antimonselite (Sb2Se3): calculated and measured properties

Electron mass
- calculated, TPSS: 0.432 m_e
- calculated, rev-vdW-DF2: 0.417 m_e
- calculated, r²SCAN+rVV10: 0.19 m_e
- calculated, PBEsol+D3: 0.179 m_e
- calculated, r²SCAN+D3(BJ): 0.368 m_e
- calculated, PBE+D3(BJ): 0.181 m_e
- calculated, r²SCAN+rVV10, without spin-orbit coupling, over all directions: 0.4 m_e
- calculated, HSE06+D3: 0.306 m_e
- calculated, HSE06 with spin-orbit coupling where it matters, over all directions: 0.38 m_e
- calculated, optB88-vdW: 0.343 m_e
- lab: 2.2 m_e

Band gap
- calculated, HSE06, changed by as much as spin-orbit coupling changes the semilocal one, on the r²SCAN+rVV10 structure: 1.31 eV
- calculated, DD-r²SCANH with spin-orbit coupling: 1.28 eV
- calculated, GW (G0W0 from HSE06): 1.46 eV
- calculated, r2SCAN: 1.14 eV
- calculated, r²SCANh: 1.61 eV
- calculated, r²SCAN+D3(BJ): 1.09 eV
- calculated, LDA: 0.73 eV
- calculated, EV93: 1.15 eV
- calculated, optB86b-vdW: 0.81 eV
- calculated, mBEEF: 1.10 eV
- calculated, GW (G0W0 from r²SCAN): 1.47 eV
- calculated, QSGW with the vertex, on the r²SCAN+rVV10 structure: 1.52 eV
- calculated, PBE: 0.78 eV
- calculated, PBE0: 2.11 eV
- lab: 1.2 eV (orthorhombic, 0 K, approximate)
- lab: 1.15 eV

Debye temperature
- calculated, r²SCAN+D3: 165 K
- calculated, PBEsol: 163 K
- calculated, r2SCAN: 137 K
- calculated, BEEF-vdW: 104 K
- calculated, LAK: 122 K
- calculated, PBE+D3: 179 K
- calculated, LDA: 180 K
- calculated, r²SCAN0: 151 K
- calculated, vdW-DF3-opt2: 166 K
- calculated, revPBE+D3: 203 K
- calculated, optB88-vdW: 146 K
- calculated, rVV10: 144 K
- calculated, AM05: 123 K
- calculated, PBE0: 141 K
- lab: 177.1 K (calorimetric, PPMS relaxation calorimetry)
- lab: 240 K (orthorhombic)